DFT results

| crystal | symmetry | system | lab value | functional | remark | result |
|---|---|---|---|---|---|---|
| Heusler SnPd2Sc | - | uniaxial [001] strain of +3% | unstrained SnPd2Sc (BiF3 type, Fm-3m): band gap = 0 eV (a metal, no gap) | HSE06 | - | computed electronic band gap 0.0 eV |
| CdPb5Se6 | C2/m, #12 | - | - | r²SCAN | - | computed electronic band gap 1.0 eV |
| ZrHfCSb | P6_3mc, #186 | - | - | PBEsol | - | lowest optical phonon frequency at Γ (imaginary shown as negative) 65.35 cm^-1; basal-plane resistivity due to electron-phonon scattering at 300 K 17.70 μΩ-cm; phonon-limited resistivity along the c axis at 300 K 30.69 μΩ-cm; electron-phonon coupling constant λ 0.482; mean free path of electrons at 300 K 6.250 nm |
| AlAsSiSe | P3m1 | +1% uniaxial strain along [11-20] | - | rVV10 | - | mean atomic volume 25 Å³ per atom |
| TaVGa2 | Amm2 | -0.8% biaxial strain in the (001) plane | - | r²SCAN+SOC | - | DOS near EF (about ±0.2 eV) 0.303 states/eV per atom; mean carrier speed at the Fermi energy 3.625 10⁵ m/s; strain energy per atom 1.707 meV/atom; mean biaxial stress (tension positive) -2.178 GPa |
| PtPd3Fe4 | C222, #21 | - | - | SevenNet-l3i5 (machine-learned potential) | - | mean atomic volume 14 Å³ per atom |
| SnAuSb2 | Cmmm, #65 | - | - | HSE06 | - | DOS near EF (about ±0.2 eV) 0.414 states/eV per atom; mean carrier speed at the Fermi energy 9.892 10⁵ m/s |
| In2Y4O | I4/mmm, #139 | - | - | LDA | doubtful: the average over energy may be far from the value at the Fermi level itself, and can even change the other way | DOS near EF (about ±0.2 eV) 0.547 states/eV per atom |
| Ag4O3 | I4_1/amd, #141 | - | - | PBEsol | - | mean atomic volume 16 Å³ per atom |
| La3ZnSn2 | P4/mmm | - | - | PBEsol | - | bulk elastic modulus 54 GPa |
| CdMgZnSSe2 | Cc | -0.75% uniaxial strain along [010] | - | r²SCAN | - | lowest optical phonon frequency at Γ (imaginary shown as negative) 47.39 cm^-1; relative permittivity εr (electronic contribution, averaged over directions) 5.301; polarization-averaged long-wavelength refractive index 2.302 |
| RuTaAs | F-43m, #216 | using the VRuAs cell parameters | - | r²SCAN | - | mean nearest-neighbour distance 2.492 Å; mean Ta-site bond distance (CN = 4) 2.492 Å |
| Zn5S4Se | R3m | - | - | r²SCAN | - | lowest optical phonon frequency at Γ (imaginary shown as negative) 44.48 cm^-1; relative permittivity εr (electronic contribution, averaged over directions) 5.623; polarization-averaged long-wavelength refractive index 2.371; extraordinary minus ordinary refractive index -0.003 |
| BiSrS2Cl | C2/m, #12 | - | - | EV93 | - | effective mass of electrons 0.47 m0 |
| Ga2Cu2Te3Se | C2, #5 | - | - | r²SCAN | - | mean atomic volume 26 Å³ per atom |
| Al4GeHfO10 | Amm2, #38 | at 10 GPa | - | HSE06 | - | mean atomic volume 10 Å³ per atom |
| NiZrP | P6_3/mmc, #194 | - | - | HSE06 | - | computed electronic band gap 0.0 eV |
| Ag5Sr | P6/mmm, #191 | (11-20) plane strained biaxially by -3% | - | LAK | - | computed electronic band gap 0.0 eV |
| PbCd2Hg2Se5 | I-4m2 | - | - | PET-OMat-S (machine-learned potential) | without LO-TO splitting | highest Γ-point phonon frequency 165 cm^-1 |
| Cd3MgSe2S2 | Cmm2, #35 | - | - | WC | - | effective mass of electrons 0.13 m0 |
| Pt4Ir | I4/m, #87 | - | - | HSE06 | - | DOS near EF (about ±0.4 eV) 1.000 states/eV per atom |
| InGa6P7 | Imm2 | +2.4% biaxial strain in the (001) plane | - | PBEsol | - | mean atomic volume 21 Å³ per atom |
| HgO | P3_221, #154 | uniaxial [0001] strain of +0.8% | unstrained HgO (Imm2): volume = 16.13 Å³/atom (diffraction) | HSE06+D3 | - | mean atomic volume 17 Å³ per atom |
| SiC | P42/mnm | -1.6% biaxial strain in the (001) plane | unstrained SiC (27-layer polytype, R3m): volume = 10.34 Å³/atom (diffraction) | WC | - | mean atomic volume 11 Å³ per atom |
| GaAl3Mo4Zr4 | Amm2, #38 | - | - | PBEsol | - | DOS near EF (about ±0.4 eV) 0.525 states/eV per atom |
| LiKRbP | P6_3mc, #186 | - | - | HISS | doubtful: it relaxed to a cell whose proportions differ from the given one's by over 8% | computed direct band gap 1.174 eV; harmonic average of the effective mass of holes over crystal directions 0.979 m0; G_Hill 6.71 GPa; E_VRH 16.76 GPa; stiffness matrix element C11 32.96 GPa; stiffness matrix element C12 18.30 GPa |
| La2NbAsO8 | I-4m2 | - | - | PBEsol | - | heat of formation -2.8 eV atom⁻¹ |
| Hf2BaKO6 | Fm-3m, #225 | - | - | PET-OMat-S (machine-learned potential) | - | mean atomic volume 15 Å³ per atom |
| Pb4Ge3Sn | R3m, #160 | - | - | r²SCAN | - | heat of formation 0.2 eV atom⁻¹ |
| V4C3 | Cmmm | - | - | GFN1-xTB (tight binding) | - | G_Hill 82.08 GPa; E_VRH 212.6 GPa; ν_VRH 0.295; isotropic aggregate VP 6.941 km/s; isotropic aggregate VS 3.741 km/s; Debye temperature derived from elastic moduli 583.0 K |
| In4Sb3Bi | P-43m | +3% biaxial strain in the (001) plane | - | BEEF-vdW | - | strain energy per atom 8.860 meV/atom; mean biaxial stress (tension positive) 1.222 GPa |
| InKCl3 | R3, #146 | - | - | PBEsol | - | εs 10 |